Simulation summary

[PBEsol] Na2MoO4 (sodium molybdate) (space group Fd-3m, #227): average ε∞ = 2.935, directionally averaged long-wavelength refractive index = 1.713, Δn (ne − no) = 0.000 [experiment: refractive index 1.714]
[rev-vdW-DF2] GeSb2S2Te2 (space group R3m, #160), two-dimensional (2D) nanosheet, 2 layers thick: mean nearest-neighbour (NN) spacing = 2.829 Å, vertical distance between the top and bottom atoms = 23.84 Å, average interlayer distance d = 13.36 Å
[PBEsol] CsRbSiBrI5 (space group Imm2, #44), (010) surface, 4.0 Å thick film: specific surface energy = 0.10 J/m^2
[HSE06@PBE] MgSnO2 (space group P21/m, #11): calculated smallest valence-to-conduction band gap at the same k-point = 3.208 eV
[LDA] K2PdCl4 (potassium tetrachloropalladate) (space group P4/mmm, #123), V_Cl⁰ defect, +0.75% biaxial (001) strain, 28-atom supercell, elemental reference states (remark: doubtful: it includes the strain energy of another functional's geometry): formation energy = 2.89 eV
[PBEsol] Al6AsP2Sb3 (space group P31m): formation energy from the elements = -0.25 eV/atom
[r2SCAN+SOC] TaNbN2 (space group P-6m2, #187), vanadium substitutional on Ta, sublattice concentration 1/9: density of electronic states g(E) within roughly 0.4 eV on either side of the Fermi level = 0.174 states/eV per atom
[PBE] ZrAs2 (zirconium diarsenide) (space group Pnma, #62), (001) surface, 4.6 Å thick film: WF = 4.90 eV
[PBE+D3(BJ)] BiSbTe3 (space group C2/m), sheet, 2 layers: mean nearest-neighbour (NN) spacing = 3.033 Å, vertical distance between the top and bottom atoms = 17.56 Å, average interlayer distance d = 10.09 Å
[HSE06@PBE] HAlO2 (space group Pmn21, #31): calculated width of the largest electronic gap close to EF = 7.983 eV, calculated occupied-unoccupied gap = 7.983 eV
[MACE-MPA-0 (machine-learned potential)] TaNbAs4 (space group Cm, #8), (010) surface, 5.1 Å thick film: specific surface energy = 1.53 J/m^2
[r2SCAN+rVV10] zinc-blende gallium(III) phosphide, (110) surface, 11.7 Å thick film: calculated smallest valence-to-conduction band gap at the same k-point = 2.003 eV [experiment: bulk GaP (zincblende, F-43m): smallest direct gap 2.78 eV (300 K)]
[PBE] wurtzite AlN (space group P63mc), neutral N vacancy, 36-atom cell: total spin magnetic moment of the cell = 1 μB, maximum spin magnetic moment on a single atom = 0.263 μB
[vdW-DF] 6R-tantalum(IV) sulfide, H_i⁰ defect, Ta-rich case, periodic cell with 24 atoms (remark: doubtful: it includes the strain energy of another functional's geometry): formation energy = -0.40 eV
[PET-OMat-S (machine-learned potential)] C15b Laves phase MgCu4Sn, V_Cu⁰ defect, 24-atom supercell, elemental reference states: formation energy = 0.94 eV
[SevenNet-l3i5 (machine-learned potential)] CoCu (space group P-6m2): formation energy from the elements = 0.12 eV/atom
[r2SCAN] Sr2CdSi2O7 (space group P-421m): directional harmonic mean hole mass ⟨1/mh*⟩⁻¹ = 2.586 mₑ
[r2SCAN] WMo3N4 (space group P-3m1), neutral W vacancy, 32-atom cell: density of electronic states g(E) within roughly 0.4 eV on either side of the Fermi level = 0.368 states/eV per atom
[rigid-ion Morse (force field)] α-quartz SiO2 (space group P3121): mean atomic volume = 12.7 A^3/atom [experiment: volume 12.56 Å³/atom (diffraction)]
[PBE] Hg5SSe2Te2 (space group R3m, #160), (11-20) surface, 8.8 Å thick film: ionization potential (IP) = 5.06 eV
[GFN1-xTB (tight binding)] SnSi3CGe3 (space group Pmm2): density of electronic states g(E) within roughly 0.4 eV on either side of the Fermi level = 0.143 states/eV per atom
[HSEsol] ScHO2 (space group Cmc21, #36), two-dimensional (2D) nanosheet, number of layers: 1: calculated smallest valence-to-conduction band gap at the same k-point = 5.336 eV
[PBEsol] β-Sn (space group I41/amd), (110) surface, 4.1 Å film: WF = 4.51 eV [experiment: Sn (I41/amd): work function 4.43 eV (contact potential difference)]
[LAK] K3NaTa2Nb2O12 (space group P-4m2, #115) (remark: doubtful): directional harmonic mean hole mass ⟨1/mh*⟩⁻¹ = 1.588 mₑ
[PBE] delta-WN (space group P-6m2), (11-20) surface, 7.1 Å film: WF = 4.60 eV [experiment: WN (phase not stated): work function 5 eV]
[r2SCAN] pyrite palladium diselenide: mean atomic volume = 20.2 A^3/atom [experiment: PdSe2 (Pbca): volume 21.20 Å³/atom (diffraction)]
[rev-vdW-DF2] orthorhombic thallium(I) fluoride (space group Pbcm, #57), two-dimensional (2D) nanosheet, number of layers: 1: energy of cleavage = 0.23 J/m^2
[PET-OMAD-S (machine-learned potential)] Lu3ScAu4Sn4 (space group P-43m, #215): transverse sound velocity vt of the polycrystalline aggregate = 1.920 km/s, Debye temperature (elastic) = 223.8 K
[HSE06@PBE] wurtzite zinc sulphide (space group P63mc, #186), (10-10) surface, 13.1 Å thick film: ionization potential (IP) = 6.78 eV [experiment: ZnS (phase not stated): ionisation energy 7.5 eV (photothreshold)]
[PBE] W2Mo (space group Cmmm, #65), (010) surface, 19.1 Å thick film: specific surface energy = 3.66 J/m^2
[r2SCAN+D3(BJ)] Hf3Se5S (space group P31m, #157), two-dimensional (2D) nanosheet, number of layers: 1: mean nearest-neighbour (NN) spacing = 2.606 Å, vertical distance between the top and bottom atoms = 3.131 Å, a-axis length = 6.460 Å
[PBE+D3(BJ)] CdI2O6 (space group P212121): calculated band-gap energy = 3.12 eV